{"formula": "scheelite-type zirconium germanate", "case": "biaxial ε∥ = +1.6%, (100) plane", "experiment": "unstrained ZrGeO4 (I41/a): highest zone-centre phonon 802 cm⁻¹ (powder, Raman spectroscopy)", "xc": "PET-OMAD-S (machine-learned potential)", "remark": "without LO-TO splitting", "highest zone-center phonon [cm-1]": 747}
{"formula": "orthorhombic magnesium orthogermanate (Mg2GeO4)", "sg": "Imma, no. 74", "case": "uniaxial [001] strain of -1%", "experiment": "unstrained Mg2GeO4 (Fd-3m): highest zone-centre phonon 777 cm⁻¹ (powder, Raman)", "xc": "PBEsol", "remark": "without LO-TO splitting", "highest zone-center phonon [cm-1]": 775}
{"formula": "rhombohedral As2 Ga1 In4 Sb3", "sg": "R3m, no. 160", "xc": "r2SCAN", "remark": "without LO-TO splitting", "highest zone-center phonon [cm-1]": 215}
{"formula": "tetragonal Al1 Pd2 Ta1", "sg": "P4/mmm, no. 123", "case": "+2% (001) biaxial strain, out-of-plane dimension fixed", "xc": "HISS+SOC", "remark": "without LO-TO splitting", "highest zone-center phonon [cm-1]": 266}
{"formula": "Li2O", "sg": "P42/mnm", "case": "started as Pnnm", "experiment": "Li2O (antifluorite, Fm-3m): highest zone-centre phonon 520 cm⁻¹ (powder, Raman spectroscopy)", "xc": "PBEsol", "remark": "without LO-TO splitting", "highest zone-center phonon [cm-1]": 702}
{"formula": "H4CrO2Br2", "sg": "C2/m", "xc": "PBEsol", "remark": "without LO-TO splitting", "highest zone-center phonon [cm-1]": 3322}
{"formula": "monoclinic zirconium trisulfide (ZrS3)", "sg": "P21/m, no. 11", "case": "uniaxial [100] strain of -2%", "experiment": "unstrained ZrS3 (P21/m): highest zone-centre phonon 529 cm⁻¹ (298 K, Ag mode, Raman)", "xc": "GFN1-xTB (tight binding)", "remark": "doubtful: it relaxed to a cell whose proportions differ from the given one's by over 8%; without LO-TO splitting", "highest zone-center phonon [cm-1]": 457}
{"formula": "HSbS2", "sg": "C2/m", "case": "+1.6% biaxial strain in the (010) plane", "xc": "rVV10", "remark": "without LO-TO splitting", "highest zone-center phonon [cm-1]": 2497}